First-principles data

- trigonal Sc5InN6 (P-3m1): r²SCAN reciprocal of the direction-averaged inverse hole effective mass 0.399 m_e, Hill shear modulus 147.8 GPa, Young's modulus E in the Hill approximation 358.8 GPa, elastic stiffness c11 428.0 GPa, elastic stiffness c12 107.8 GPa
- orthorhombic CSi3 (Pmma): SCAN density of states within about 0.2 eV of the Fermi energy 0.069 states/eV per atom
- LiF (Fm-3m), +1.6% uniaxial strain along [001]: GGA-PBEsol ε(0) 9.7 [experiment: unstrained LiF (Fm-3m): static permittivity 9 (298 K, dc)]
- tetragonal Sc2InN3 (I4/mmm), -2.25% [001] uniaxial strain: GGA-PBEsol strain energy 5.937 meV per atom, uniaxial stress (+ tensile, − compressive) -7.221 GPa
- cubic zinc sulfate (F-43m), under 4.5 GPa: PET-OMat-S (machine-learned potential) mean atomic volume 19.1 A^3/atom [experiment: ZnSO4 (Pnma) at ambient pressure: volume 11.55 Å³/atom (diffraction)]
- YTeI, sheet, on the lattice of BiTeI: WC+SOC reciprocal of the direction-averaged inverse hole effective mass 0.440 m_e
- LiBr (Fm-3m), on the lattice of LiCl: PBEsol0 calculated electronic band gap 7.99 eV [experiment: unstrained LiBr (rock salt, Fm-3m): band gap 7.6 eV (mostly low-temperature values)]
- AlIn3P4 (P-43m), +2% uniaxial strain along [110]: r²SCAN conduction-band effective mass 0.13 m_e
- rhombohedral nickel oxide (R-3m), -2% [11-20] uniaxial strain: PET-OMat-S (machine-learned potential) strain energy 2.729 meV per atom, uniaxial stress (+ tensile, − compressive) -4.691 GPa
- monoclinic WMoSe4 (P21/m), +2.4% [100] uniaxial strain: SevenNet-l3i5+D3(BJ) (machine-learned potential) strain energy 2.988 meV per atom, uniaxial stress (+ tensile, − compressive) 1.997 GPa
- tetragonal Ca2TiMnO6 (P4/mmm): MACE-MPA-0 (machine-learned potential) (remark: not the ground state) lowest optical phonon frequency at Γ (imaginary shown as negative) -70.44 1/cm
- rock-salt indium nitride (Fm-3m): r²SCAN incompressibility 186 GPa [experiment: bulk modulus 170 GPa (rocksalt)]
- CuAu-I ordered InGaAs2 (P-4m2): rSCAN mean atomic volume 25.5 A^3/atom
- rhombohedral FeCo3S8 (R-3): r²SCAN density of states within about 0.4 eV of the Fermi energy 0.336 states/eV per atom, spin polarization near the Fermi level 87.87 %, max. atomic spin moment ms 0.912 μ_B
- cubic strontium stannate (Pm-3m): LDA incompressibility 173 GPa
- monoclinic PtPd5Ge2Si (Pm), +2% [100] uniaxial strain: GGA-PBE mean atomic volume 15.2 A^3/atom
- trigonal In3PSb2 (P3m1): GGA-PBE incompressibility 42 GPa
- tetragonal KNaMg2As2 (P4mm), (100) in-plane biaxial strain of +3%: PET-OMAD-S (machine-learned potential) mean atomic volume 26.0 A^3/atom
- orthorhombic Ga4PAs2Sb (Pmm2): GGA-PBEsol E_form -0.27 eV per atom
- tetragonal Zr2NTe (P4/mmm): GGA-PBE mean atomic volume 19.5 A^3/atom
- 3R-WS2 (R3m), -1.6% uniaxial strain along [11-20]: PBE+D3(BJ) strain energy 3.561 meV per atom, uniaxial stress (+ tensile, − compressive) -4.080 GPa
- ScGe2SbSe5 (P3m1): rev-vdW-DF2 reciprocal of the direction-averaged inverse hole effective mass 0.814 m_e
- SrGa2 (P6/mmm), -3% uniaxial strain along [1-100]: r²SCAN mean lateral strain ε_lat 0.464 %
- NaBrF (I4/mmm), at 4.5 GPa: GGA-PBEsol calculated electronic band gap 0.44 eV